Within HSE06, Co2AgPd (space group P21/m) (on the lattice of Co2NiPd) is found to have a calculated band gap of 0.00 eV.

C20H14N4 (space group P-1) was studied in evGW0@PBEsol, where its calculated band gap equals 3.94 eV.

Within HSE06, Au2In4Pd (space group R-3m, No. 166) is found to have a calculated band gap of 0.00 eV.

CoPtTiZn (space group F-43m, No. 216) was studied in GAM (remark: not the ground state), where its calculated band gap equals 0.00 eV.

Within r2SCAN+rVV10, CaCl3Li (space group Cmc21, No. 36) (strained +2.25% in shear between [001] and [010]) is found to have a calculated band gap of 6.05 eV.

CaCoGa6 (space group P4/mmm, No. 123) was studied in PBEsol, where its calculated band gap equals 0.00 eV.

Within OFR2, HfTi5C4 (space group P3m1) (at 16 GPa) is found to have a calculated band gap of 0.00 eV.

Within HSE06+D3, SiSSe (space group I-4m2) is found to have a calculated band gap of 2.08 eV.

Zr3MoSe6 (space group R-3) was studied in HSE06, where its calculated band gap equals 0.00 eV.

MgO6Sb2 (space group P-421m, No. 113) was studied in HSE06, where its calculated band gap equals 1.77 eV. Experiment gives MgO6Sb2 (P42/mnm) a band gap of 4.05 eV (powder, UV-vis diffuse reflectance).

WC-type CV was studied in GW (G0W0@PBEsol), where its calculated band gap equals 0.00 eV. As measured, CV (NaCl type, Fm-3m) has a band gap of 0 eV (a metal, no gap).

pyrochlore NaO3Ta was studied in r2SCAN, where its calculated band gap equals 3.22 eV. When NaO3Ta (perovskite, Pnma) is measured, the band gap is 4.0 eV (powder, solid-state synthesis at 850 °C).